Simulation summary

compound & space group & case & experiment & theory & remark & result \\
\hline
Pd2AuBi & Fm-3m & - & - & DFT (PBE) & - & density of states within about 0.2 eV of the Fermi level 0.394 states/eV per atom; mean Fermi velocity 7.385 10⁵ m/s; shear modulus (Hill average) 23.71 GPa; Young's modulus (Hill average) 66.55 GPa; elastic constant C11 128.7 GPa; elastic constant C12 108.3 GPa \\
Ag & Fm-3m & - & shear modulus 29 GPa (polycrystal, cast block, average over directions, torsion), Young's modulus 76 GPa (fcc, annealed), C11 124 GPa (single crystal, 300 K), C12 90 GPa (fcc, single crystal) & DFT (LDA) & - & density of states within about 0.2 eV of the Fermi level 0.251 states/eV per atom; mean Fermi velocity 14.72 10⁵ m/s; shear modulus (Hill average) 37.04 GPa; Young's modulus (Hill average) 101.6 GPa; elastic constant C11 155.1 GPa; elastic constant C12 120.8 GPa \\
CoCuSn$_{2}$ & P$\bar{3}$m1, trigonal & -1.5% biaxial strain in (11$\bar{2}$0), no Poisson relaxation & - & DFT (r2SCAN) & - & density of states within about 0.2 eV of the Fermi level 0.575 states/eV per atom; mean Fermi velocity 5.980 10⁵ m/s; energy relative to the unstrained cell 6.716 meV/atom; mean in-plane stress, positive in tension -4.008 GPa \\
Cd2SnS2Se & Imm2 & - & - & DFT (PBEsol) & - & density of states within about 0.2 eV of the Fermi level 0.146 states/eV per atom \\
Co$_{3}$GePdSi$_{3}$ & R3, rhombohedral & -3.6% uniaxial deformation along [0001] & - & RPBE & - & density of states within about 0.2 eV of the Fermi level 0.425 states/eV per atom \\
ReMoO6 & P4/mmm & at 2.5 GPa & - & DFT (PBE) & - & density of states within about 0.2 eV of the Fermi level 0.156 states/eV per atom \\
MoNbSe$_{2}$Te$_{2}$ & P$\bar{6}$m2, hexagonal & under 3 GPa pressure & - & PBE+D3(BJ) & doubtful: the average over energy may be far from the value at the Fermi level itself, and can even change the other way & density of states within about 0.2 eV of the Fermi level 0.816 states/eV per atom \\
Si$_{4}$TaTi$_{3}$ & Pmmm, orthorhombic & +3% uniaxial deformation along [100] & - & DFT (PBEsol) & - & density of states within about 0.2 eV of the Fermi level 0.609 states/eV per atom; energy relative to the unstrained cell 5.858 meV/atom; uniaxial stress, positive in tension 4.315 GPa \\
D022 hafnium trialuminide & - & - & - & vdW-DF-cx & - & density of states within about 0.2 eV of the Fermi level 0.320 states/eV per atom; mean Fermi velocity 6.439 10⁵ m/s \\
IrPtNi2Si4 & Pm & - & - & DFT (r2SCAN) & - & density of states within about 0.2 eV of the Fermi level 0.259 states/eV per atom \\
HgZn2Sn & F-43m & at 4 GPa & - & PBE+D3(BJ) & doubtful & density of states within about 0.2 eV of the Fermi level 0.349 states/eV per atom \\
AsBInP & Pmm2, orthorhombic & - & - & DFT (r2SCAN) & doubtful & density of states within about 0.2 eV of the Fermi level 0.020 states/eV per atom \\
ordered NiSi$_{0.75}$Ge$_{0.25}$ & Pm, monoclinic & (010)-plane biaxial strain: -1.5% & - & RPBE & - & density of states within about 0.2 eV of the Fermi level 0.275 states/eV per atom \\
fluorite-type PtAl2 & Fm-3m & -1% biaxial strain in the (001) plane & - & DFT (PBE) & - & density of states within about 0.2 eV of the Fermi level 0.397 states/eV per atom; mean Fermi velocity 9.808 10⁵ m/s; energy relative to the unstrained cell 1.577 meV/atom; mean in-plane stress, positive in tension -1.449 GPa \\
MoPtSi & I4mm, tetragonal & fixed MoGeSi cell & - & LAK & - & density of states within about 0.2 eV of the Fermi level 0.773 states/eV per atom; mean Fermi velocity 4.205 10⁵ m/s \\
CPtSiSn & P3m1, trigonal & (0001)-plane biaxial strain: -0.75% & - & r2SCAN+rVV10 & - & density of states within about 0.2 eV of the Fermi level 0.260 states/eV per atom \\
TiW & Cmmm, orthorhombic & (001)-plane biaxial strain: -1% & - & DFT (PBEsol) & - & density of states within about 0.2 eV of the Fermi level 1.371 states/eV per atom; mean Fermi velocity 4.170 10⁵ m/s; mean in-plane stress, positive in tension -3.100 GPa \\
NbSe$_{2}$SnTe$_{2}$ & P$\bar{6}$m2, hexagonal & under 3 GPa pressure & - & DFT (r2SCAN) & - & density of states within about 0.2 eV of the Fermi level 0.454 states/eV per atom \\
AlB2-type niobium diboride & P6/mmm, hexagonal & - & - & TPSS & - & density of states within about 0.2 eV of the Fermi level 0.343 states/eV per atom; mean Fermi velocity 8.295 10⁵ m/s \\
BrNNaTi & R3m, rhombohedral & - & - & DFT (PBEsol) & doubtful & density of states within about 0.2 eV of the Fermi level 0.359 states/eV per atom; spin polarisation near the Fermi level 38.24 % \\
zirconium(IV) carbide (ZrC) & Fm$\bar{3}$m, cubic & fixed TiC cell & - & DFT (PBE) & - & density of states within about 0.2 eV of the Fermi level 0.124 states/eV per atom \\
B$_{2}$Ru$_{3}$Zr & P6/mmm, hexagonal & - & - & optB88-vdW & - & density of states within about 0.2 eV of the Fermi level 0.836 states/eV per atom \\
Cu$_{3}$MgO$_{4}$ & P4mm, tetragonal & fixed MgSn$_{3}$O$_{4}$ cell & - & rev-vdW-DF2 & - & density of states within about 0.2 eV of the Fermi level 0.321 states/eV per atom \\
HfOs & Pm-3m & +2% biaxial strain in the (111) plane & - & DFT (r2SCAN) & - & density of states within about 0.2 eV of the Fermi level 0.126 states/eV per atom \\